DFT results

Q: What does SevenNet-l3i5 (machine-learned potential) give for HfZr2C3 (space group P3m1) ((0001) biaxial strain, ε = -0.8%) (remark: without LO-TO splitting)?
A: The highest optical phonon frequency at Γ is 572 cm⁻¹.

Q: What does WC give for VFeSb (space group P63/mmc) (+3% uniaxial strain along [1-100]) (remark: doubtful)?
A: The magnetic moment per atom is 0.00 μB per atom.

Task: estimate the DFT-HSE06 result for BaSrCaWO6 (space group Cm).
Answer: mean atomic volume 14.3 Å³/atom

Task: estimate the LAK result for Al2PSb (space group R3m) (-1.2% biaxial strain in the (0001) plane).
Answer: calculated smallest direct gap 1.046 eV

Task: estimate the HSE12s result for ordered CuAl0.5In0.5Se2 (space group I-4).
Answer: calculated Eg 1.69 eV

Task: estimate the HSE03 result for ordered Mg0.75Hg0.25Se (space group P-43m).
Answer: calculated Eg 2.11 eV

Q: What does DFT-HSE06 give for NaAlS2 (space group P-4m2)?
A: The calculated Eg is 3.55 eV.

Task: estimate the DFT-PBEsol result for Bi2OS2 (space group Ibam).
Answer: average high-frequency dielectric constant 14.98 and directionally averaged long-wavelength refractive index 3.871

Task: estimate the DFT-r2SCAN result for Lu2MnCo2 (space group Immm) (constrained to the Y2MnCo2 lattice) (remark: doubtful; without LO-TO splitting).
Answer: highest optical phonon frequency at Γ 192 cm⁻¹

Task: estimate the DFT-HSE06 result for BaIrRhO6 (space group P312) (+1% uniaxial strain along [0001], other dimensions held).
Answer: strain energy per atom 0.447 meV/atom and axial stress under uniaxial loading (tensile positive) 0.977 GPa

Experimentally, TiTe2 (P-3m1) has a band gap of 0 eV (metallic, no gap).
Q: What does HSEsol give for titanium ditelluride (space group P6_3/mmc)?
A: The calculated Eg is 0.00 eV.

Task: estimate the rVV10 result for ZrPt2S2Te4 (space group P3m1) ((0001) biaxial strain, ε = +1.5%).
Answer: mean atomic volume 25.4 Å³/atom

Task: estimate the DFT-r2SCAN result for AlB5N6 (space group R3).
Answer: Debye temperature (elastic) 1574 K

Task: estimate the SevenNet-0 (machine-learned potential) result for ordered In0.6Al0.4As0.2Sb0.8 (space group R3m) ((10-10) biaxial strain, ε = +1%).
Answer: frequency of the lowest Γ-point optical mode (negative values denote imaginary frequencies) 25.52 cm⁻¹

Task: estimate the DFT-HSE06 result for Ti4CuAl5 (space group P-6m2) (remark: without LO-TO splitting).
Answer: highest optical phonon frequency at Γ 345 cm⁻¹

Q: What does evGW0@PBEsol give for SnPS3 (space group R-3)?
A: The calculated Eg is 2.30 eV.